r²SCAN predicts that hexagonal Mg2IrSi in P63/mmc (remark: metallic, and in good metals electrons carry most of the heat) has a bulk over shear modulus of 1.51, a longitudinal sound speed of 5.72 km/s, a transverse sound speed of 3.39 km/s, a mean sound speed of 3.75 km/s, a Debye temperature of 438 K and a minimum lattice thermal conductivity of 1.1 W/(m K).

r²SCAN gives tetragonal Sc2CoSn2 in I41/amd a plasma frequency of 1.62 eV, a rms Fermi velocity of 2.68 ×10⁵ m/s, a resistivity times mean free path of 52.8 ×10⁻¹⁶ Ω m², a lowest plasma frequency of 1.51 eV, a highest plasma frequency of 1.67 eV and a resistivity times mean free path along best axis of 49.7 ×10⁻¹⁶ Ω m².

In the lab, BaBrF (P4/nmm) shows a band gap of 8.3 eV (excitation spectrum threshold) and an optical gap of 7.6 eV (excitation spectrum threshold). GW (G0W0@r2SCAN) gives PbFCl-type BaBrF a calculated least direct gap of 7.72 eV, a quasiparticle weight at valence top of 0.82, a quasiparticle weight at conduction bottom of 0.86, a calculated band gap with spin-orbit coupling of 7.54 eV and a calculated least direct gap with spin-orbit coupling of 7.54 eV.

Experiment gives CrBr3 (R-3) a magnetic anisotropy constant of 0.086 MJ/m³ (at 5 K, by SQUID magnetometry, on a single crystal) and a saturation magnetisation of 0.339 T (BiI3 type). r2SCAN+SOC predicts that rhombohedral CrBr3 has a magnetic anisotropy constant of 0.11 MJ/m³, a magnetic anisotropy energy of 0.071 meV per magnetic atom, a magnetic anisotropy field of 0.82 T, a magnetic hardness parameter of 1.12, a bound on the energy product of 21 kJ/m³ and a spin magnetisation of 0.33 T.

r2SCAN+rVV10 predicts that Sr2HgP2 in Cmc21 has a distance to the next valence band of 0.16 eV.

r²SCAN predicts that Hf2SnC MAX phase has a mean interband ε2 from 800 to 2500 nm of 21.

r²SCAN predicts that orthorhombic FeCo3 in Imma has a mean Bader basin volume (Fe) of 10.7 Å³ and a mean Bader basin volume (Co) of 11.3 Å³.

r²SCAN gives hexagonal ScPtSi in P-62m a formation energy of -1.2 eV/atom.